Computed values

crystal; space group; system; method; remark; result; experiment
Li2CdSiTe4; I-4; -; PBE; -; electron band mass 0.61 m₀; -
Ba7CaPb8O24; Pm-3m; lattice parameters set to Ba7CaZr8O24 values; PBEsol; -; calculated band gap 0.00 eV; -
δ1-molybdenum mononitride; -; -1% [1-100] uniaxial strain; r2SCAN; -; lowest zone-centre optic mode frequency (negative when imaginary) 493.2 cm⁻¹; -
Ge3Si3N8; R3; -; LDA; -; electron band mass 0.41 m₀; -
Co2NCl; P-4m2; -; PET-MAD-S 1.6 (machine-learned potential); -; volume per atom 12.4 A^3/atom; -
ZrNb2N3; P-3m1; pressure: 6 GPa; PBEsol; -; electronic DOS in a window of about ±0.2 eV centered on the Fermi energy 0.394 states/eV per atom; -
ScSnGeSbSe5; P3m1; (0001) plane strained biaxially by +2%, remaining dimensions unchanged; optB88-vdW; doubtful: it includes the strain energy of another functional's geometry; elastic strain energy 7.087 meV/atom; -
zinc-blende cadmium sulfide; F-43m; -; LDA; -; volume per atom 24.1 A^3/atom; volume = 24.81 Å³/atom (diffraction)
ZnBi2O6; P4_2/mnm; -; MACE-MPA-0 (machine-learned potential); -; heat of formation -1.10 eV/atom; -
YNbCoAu; Amm2; +1.5% [001] uniaxial strain; PBEsol; -; "electronic DOS in a window of about ±0.2 eV centered on the Fermi energy 0.512 states/eV per atom; average vF 3.480 10⁵ m/s; elastic strain energy 0.486 meV/atom; stress along the uniaxial loading direction (positive for tension) 0.637 GPa"; -
Mo4SeTe7; Pm; -; PBE+D3(BJ); -; "density 7.916 g/cm3; average distance from each atom to its closest neighbor 2.703 angstrom; a-axis lattice constant 6.262 angstrom; lattice parameter b 3.442 angstrom; cell length c 13.20 angstrom; conventional-cell β 92.14 degrees"; -
B2 SiCo; -; -; PBE; -; volume per atom 10.8 A^3/atom; -
ZrTa2TiSi4; Pmm2; -; PET-OMAD-S (machine-learned potential); doubtful: it relaxed to a cell whose proportions differ from the given one's by over 8%; lowest zone-centre optic mode frequency (negative when imaginary) 65.28 cm⁻¹; -
Ta3NbO10; Amm2; (001) biaxial strain, ε = -3.6%; PBEsol; doubtful; harmonic mean of the directional hole effective masses 2.010 m₀; -
Cd2Zn2S3Se; P3m1; -1.5% biaxial strain in the (0001) plane; PET-OMAD-S (machine-learned potential); -; lowest zone-centre optic mode frequency (negative when imaginary) 22.80 cm⁻¹; -
InGa2P3; P3m1; -; PBEsol+D3(BJ); -; harmonic mean of the directional hole effective masses 0.205 m₀; -
MnN; Fm-3m; -; PBE; doubtful: it includes the strain energy of another functional's geometry; heat of formation -0.32 eV/atom; -
ZnSiSe3; Cm; -; rVV10; -; "distance from silicon to the closest atom in its first coordination shell 2.314 angstrom; d_max from Si to its first coordination shell 2.535 angstrom"; -
TiCr3O6; R3; -; MACE-MPA-0 (machine-learned potential); -; B0 155 GPa; -
ice VIII (water); -; (001) biaxial strain, ε = -0.5%; PBE+D3(BJ); -; "lowest zone-centre optic mode frequency (negative when imaginary) 195.6 cm⁻¹; direction-averaged optical dielectric constant 2.457"; unstrained H2O (ice, P63/mmc): electronic permittivity = 1.72 (optical value)
Ru2CB; R-3m; -; r2SCAN; -; volume per atom 10.1 A^3/atom; -
NbMo3S8; Pmm2; +1.2% biaxial strain in the (010) plane; GFN1-xTB (tight binding); doubtful: it relaxed to a cell whose proportions differ from the given one's by over 8%; volume per atom 17.7 A^3/atom; -
WReSe3Te; Imm2; -; r2SCAN+rVV10; -; highest spin magnetic moment among all atomic sites 0.926 Bohr magnetons; -
Ba2PbHfO6; P4/mmm; -; r2SCAN; doubtful; harmonic mean of the directional hole effective masses 1.244 m₀; -
2H-AuAlO2; P6_3/mmc; -; PBEsol+D3; -; volume per atom 11.0 A^3/atom; -
ZrRu3C; Pm-3m; pressure: 2 GPa; PET-OMat-S (machine-learned potential); without LO-TO splitting; highest Γ-point phonon frequency 521 cm⁻¹; -
InBN2; P-6m2; -; revTPSS; -; calculated band gap 0.00 eV; -
L10 PtPd; -; (001) biaxial strain, ε = -1.5%; revTPSS; -; "electronic DOS in a window of about ±0.2 eV centered on the Fermi energy 1.758 states/eV per atom; elastic strain energy 5.178 meV/atom; mean in-plane stress (negative in compression) -3.792 GPa"; -
gallium arsenide; P6_3/mmc; -; PBE; -; volume per atom 20.0 A^3/atom; GaAs (F-43m): volume = 22.59 Å³/atom (diffraction)
δ′-niobium nitride; P6_3/mmc; uniaxial [0001] strain of +3%, laterally clamped; PBEsol; -; lowest zone-centre optic mode frequency (negative when imaginary) 171.5 cm⁻¹; -
CdCl2-type cobalt chloride; R-3m; -0.8% [11-20] uniaxial strain; vdW-DF-cx; -; lowest zone-centre optic mode frequency (negative when imaginary) 162.6 cm⁻¹; -
Hg4SSe2Te; P3m1; -; Stillinger-Weber (force field); -; "Voigt–Reuss–Hill shear modulus 17.26 GPa; VRH Young's modulus 46.52 GPa; elastic tensor component C11 72.61 GPa; elastic tensor component C12 40.00 GPa; elastic tensor component C13 37.73 GPa; elastic tensor component C33 82.33 GPa"; -